DFT results

| Crystal | Space group | System | Theory | Remark | Result | lab value |
|---|---|---|---|---|---|---|
| rhombohedral Ti<sub>2</sub>MgC | R3m, #160 | - | SevenNet-0 (machine-learned potential) | without LO-TO splitting | highest phonon wavenumber at q = 0 (without LO–TO splitting) 503 cm-1 | - |
| hexagonal Ga<sub>2</sub>Co<sub>2</sub>S<sub>5</sub> | P6<sub>3</sub>/mmc, #194 | - | WC | - | density of electronic states g(E) within roughly 0.4 eV on either side of the Fermi level 0.407 states/eV per atom; spin polarisation in the vicinity of the Fermi level 17.41 %; largest atomic spin magnetic moment 0.870 μB | - |
| tetragonal Ag<sub>2</sub>Pd<sub>5</sub>Se | I4mm, #107 | - | HSE06 | - | elastic stiffness constant C<sub>33</sub> 203.0 GPa; elastic stiffness constant C<sub>44</sub> 27.87 GPa; Poisson's ratio (Voigt–Reuss–Hill average) 0.395 | - |
| trigonal Ce<sub>2</sub>O<sub>2</sub>S | P-3m1, #164 | +3% biaxial strain in the (0001) plane | PBEsol | - | V/N 18.3 Å^3/atom | - |
| orthorhombic Pt<sub>6</sub>CoW | Fmmm, #69 | - | HSE06 | - | density of electronic states g(E) within roughly 0.2 eV on either side of the Fermi level 0.381 states/eV per atom; spin polarisation in the vicinity of the Fermi level 1.21 %; largest atomic spin magnetic moment 2.486 μB | - |
| rhombohedral Ni<sub>2</sub>Pt<sub>3</sub>Co<sub>2</sub> | R3m, #160 | - | PBEsol | - | calculated density 15.24 g/cm3; mean distance to the closest neighbouring atom 2.529 Å; cell parameter a 2.650 Å; c-axis lattice parameter 44.10 Å; mean bond length between the Pt site and its 12 nearest neighbours 2.675 Å | - |
| orthorhombic Ni<sub>3</sub>Co<sub>2</sub>Ru<sub>2</sub> | Cmmm, #65 | - | SevenNet-0 (machine-learned potential) | - | heat of formation 0.18 eV per atom | - |
| orthorhombic Br | Cmce, #64 | - | GW (G0W0 from r2SCAN) | - | calculated E<sub>g</sub> 3.08 eV | - |
| Mg8SeTe7 | Pmm2 | +4.5% uniaxial strain along [010], other dimensions held | PBEsol | - | harmonic mean of the directional hole effective masses 0.425 m0; strain-induced change in total energy 11.15 meV/atom; uniaxial stress σ (positive in tension) 2.391 GPa | - |
| orthorhombic Al<sub>4</sub>InP<sub>4</sub>Sb | Imm2, #44 | on the lattice of InAl4P4As | r2SCAN | - | mean distance to the closest neighbouring atom 2.391 Å; mean bond length between the Sb site and its 4 nearest neighbours 2.627 Å | - |
| monoclinic Sn<sub>3</sub>GaPt<sub>2</sub>Ca<sub>2</sub> | Cm, #8 | at 0.5 GPa | HSE06 | - | calculated E<sub>g</sub> 0.00 eV | - |
| orthorhombic BiBa<sub>3</sub>As<sub>4</sub> | Immm, #71 | - | rVV10 | - | incompressibility 39 GPa | - |
| TiNb3Co7Cu | R3m | -3% uniaxial strain along [11-20] | PBEsol | - | calculated E<sub>g</sub> 0.00 eV | - |
| monoclinic C<sub>10</sub>O<sub>10</sub>Mn<sub>2</sub> | C2/c, #15 | - | rVV10 | - | V/N 14.9 Å^3/atom | volume = 16.10 Å³/atom (diffraction) |
| orthorhombic In<sub>2</sub>Pb<sub>2</sub>O<sub>5</sub> | Immm, #71 | - | PBEsol | - | calculated lowest direct bandgap 0.944 eV | - |
| rhombohedral Ga<sub>4</sub>InPAs<sub>4</sub> | R3m, #160 | at 6 GPa | PBEsol+D3(BJ) | - | calculated E<sub>g</sub> 0.54 eV | - |
| trigonal La<sub>2</sub>Cs<sub>2</sub>TeSe<sub>3</sub> | P3m1, #156 | - | PBEsol+D3(BJ) | - | electron band mass 0.50 m0 | - |
| monoclinic Sn<sub>2</sub>Be<sub>2</sub>P<sub>3</sub>As | C2, #5 | - | PBEsol | - | V/N 20.1 Å^3/atom | - |
| tetragonal GeI<sub>4</sub> | I-42m, #121 | at 6 GPa | PBEsol+D3 | - | V/N 30.7 Å^3/atom | GeI4 (Pa-3) at ambient pressure: volume = 42.02 Å³/atom (diffraction) |
| SiBr4 | I-43m | at 2 GPa | LDA | - | electron band mass 0.99 m0 | - |
| B20 CrSi | - | +3% biaxial strain in the (110) plane, other dimensions held | PBEsol | - | strain-induced change in total energy 32.28 meV/atom; average in-plane stress (tensile positive) 13.66 GPa | - |
| Ti3Ni4Ge4 | Immm | at 3 GPa | PBEsol | doubtful: the average over energy may be far from the value at the Fermi level itself, and can even change the other way | density of electronic states g(E) within roughly 0.4 eV on either side of the Fermi level 0.590 states/eV per atom | - |
| cubic Rh<sub>3</sub>TaB | Pm-3m, #221 | on the lattice of HfRh3B | HSE06 | - | density of electronic states g(E) within roughly 0.2 eV on either side of the Fermi level 0.934 states/eV per atom | - |
| orthorhombic V<sub>6</sub>ZrHfGe<sub>4</sub> | Amm2, #38 | on the lattice of HfZrTi6Ge4 | optB88-vdW | - | density of electronic states g(E) within roughly 0.4 eV on either side of the Fermi level 0.681 states/eV per atom | - |